Calculated properties

| Formula | Space group | System | experimental value | Theory | Remark | Result |
|---|---|---|---|---|---|---|
| β-germanium nitride | - | H_i⁰ center, supercell size: 28 atoms, chemical potential limit: N-rich | - | optB86b-vdW | doubtful: it includes the strain energy of another functional's geometry | formation energy 1.7 eV |
| CdZnO2 | P3m1 | (11-20) surface, 10.1 Å film | - | DFT-PBEsol | - | electron affinity 5.1 eV |
| BiPO5 | Cc | Ge_Bi center, substituted fraction x = 1/6 | - | DFT-r2SCAN | - | substitution energy 1.7 eV |
| BiSbSTe2 | R3m | 2D slab, 3 monolayers | - | PBE+D3(BJ) | doubtful | electron affinity 4.4 eV |
| ScTaPt2Ga2 intermetallic | Pmc21 | Vac_Pt⁰ center (4-fold site), relative to the pure elements, supercell of 24 atoms | - | LAK | doubtful: it includes the strain energy of another functional's geometry | formation energy 1.8 eV |
| SnSi2Ge3 | I-4m2 | - | - | SevenNet-0 (machine-learned potential) | - | bulk modulus 58 GPa |
| ordered W0.5Mo0.5O3 | Pmn21 | 2D slab, 1 monolayer | - | rev-vdW-DF2 | doubtful | ionization energy 8.4 eV |
| β-NiMn | - | - | volume = 13.23 Å³/atom (diffraction) | MEAM (force field) | - | volume 12 Å³/atom |
| Co2AlBi intermetallic | P21 | (0 0 1) face, film 10.0 angstroms in thickness | - | DFT-PBE | - | surface energy 0.8 J/m2 |
| YInAl2N4 (yttrium indium aluminum nitride) | R3m | (11-20) face, film 6.3 angstroms in thickness | - | DFT-PBE | doubtful: it includes the strain energy of another functional's geometry | surface energy 1.6 J/m2 |
| NiHfO3 (nickel hafnium oxide) | R-3 | - | - | DFT-r2SCAN | - | shear modulus (Hill average) 75.78 GPa; Young's modulus (Hill average) 199.6 GPa; elastic constant C11 309.9 GPa; elastic constant C12 174.7 GPa; elastic constant C13 111.6 GPa; elastic constant C33 250.3 GPa |
| ordered Mg0.4Zn0.6O | Cm | Vac_Zn⁰ center (site 2 of 3), 30-atom supercell | - | DFT (LDA) | - | net spin moment of the cell 2 μB; largest spin moment on one atom 0.316 μB |
| PdNiSi2 (palladium nickel silicide) | Pmn21 | Si_Pd⁰ center, relative to the pure elements, supercell of 32 atoms | - | PET-OMat-S (machine-learned potential) | - | formation energy 2.4 eV |
| sillimanite (Al2SiO5) | Pnma | Cd substituting for Al (4-fold site), 1 in 8 | - | DFT-PBEsol | doubtful | substitution energy 8.0 eV |
| perovskite YTiO3 | Pnma | - | saturation moment per atom = 0.16 μB (orthorhombic GdFeO3-type perovskite, single crystal, magnetometry) | DFT-PBEsol | - | net magnetic moment 0.2 μB/atom |
| hafnium nitride | P63mc | (11-20) face, film 5.2 angstroms in thickness | - | DFT-PBE | - | density of states within about 0.2 eV of the Fermi level 0.449 states/eV per atom |